First-principles data

LiNbO2 in R3m, (11-20)-oriented surface, 5.8 Å thick layer by HISS+SOC → calculated smallest direct gap 0.964 eV
LiMgCl2Br in P21/m, (010) surface, 5.6 Å film by HSE06 → calculated smallest direct gap 5.770 eV
Ca2NbN3 in C2/c, (001) surface, 10.5 Å film by HSE06 → calculated smallest direct gap 2.623 eV
3R-ScCuO2, (11-20)-oriented surface, 6.4 Å thick layer by HSE06 → calculated smallest direct gap 3.649 eV; vs measured: bulk ScCuO2 (3-layer polytype, R-3m): optical gap 3.88 eV (powder, UV-vis absorption spectra)
NaLiNb2Se4 in P-3m1 by SOGGA → calculated smallest direct gap 1.299 eV
In3P2As in Pmn21, (100)-oriented surface, 6.3 Å thick layer by r2SCAN → calculated smallest direct gap 1.280 eV
Ga3NAsSb in Imm2, (100)-oriented surface, 5.6 Å thick layer by r2SCAN (remark: doubtful: the gap is so narrow that the bands may be crossed or inverted) → calculated smallest direct gap 0.206 eV
MgCd2STe2 in Cm, (010) surface, 6.6 Å film by HSE06 → calculated smallest direct gap 2.761 eV